Simulation summary

monoclinic Nb3SeTe8 (C2/m) was studied in rVV10, where its heat of formation equals -0.18 eV atom⁻¹.
Within DFT-PBEsol, orthorhombic InS (Pnnm) (remark: without LO-TO splitting) is found to have a highest-frequency Γ mode without LO–TO splitting of 318 1/cm. When it is measured, the highest zone-centre phonon is 317.6 cm⁻¹ (single crystal, 300 K, Raman scattering).
Within PET-OMat-S (machine-learned potential), HfZrRuN3 (P3m1) is found to have an atomic volume of 11.1 Å³ per atom.
Within DFT-r2SCAN, trigonal Ir2Mg3 (P-3m1) (remark: without LO-TO splitting) is found to have a highest-frequency Γ mode without LO–TO splitting of 346 1/cm.
Be2Cd2STe3 (Pmm2) was studied in PET-MAD-S 1.6 (machine-learned potential), where its isotropic shear modulus μ (Hill approximation) equals 22.74 GPa, its Hill-averaged Young's modulus equals 59.39 GPa, its polycrystalline Poisson's ratio ν (Hill average) equals 0.306, its polycrystalline longitudinal elastic wave velocity vl equals 3.937 km/s, its aggregate shear-wave velocity VS equals 2.082 km/s and its Debye temperature from elastic wave velocities equals 233.8 K.
Within DFT-PBEsol, orthorhombic AgTaSe3 (Cmcm) is found to have an atomic volume of 20.5 Å³ per atom.
tetragonal CaNi4SiP2 (P4/mmm) was studied in PET-OMat-S (machine-learned potential) (remark: without LO-TO splitting), where its highest-frequency Γ mode without LO–TO splitting equals 358 1/cm.
orthorhombic Mo3Al5 (Fmm2) was studied in DFT-PBEsol (remark: doubtful: it relaxed to a cell whose proportions differ from the given one's by over 8%), where its wavenumber of the lowest-lying optical phonon at the Brillouin zone centre (negative if imaginary) equals 107.2 1/cm.
Within DFT-HSE06, cubic Ba2ZrFeO6 (Fm-3m) (remark: without LO-TO splitting) is found to have a highest-frequency Γ mode without LO–TO splitting of 725 1/cm.
Within DFT-r2SCAN, monoclinic CrW2 (C2/m) (remark: without LO-TO splitting) is found to have a highest-frequency Γ mode without LO–TO splitting of 290 1/cm.
Within PET-OMat-S (machine-learned potential), orthorhombic Sn2Ge5C (Cmm2) ((100) in-plane biaxial strain of +1.6%) is found to have an atomic volume of 23.6 Å³ per atom.
Within AM05, trigonal MgCd3Hg2Te6 (P3m1) (remark: doubtful: it includes the strain energy of another functional's geometry) is found to have a heat of formation of -0.38 eV atom⁻¹.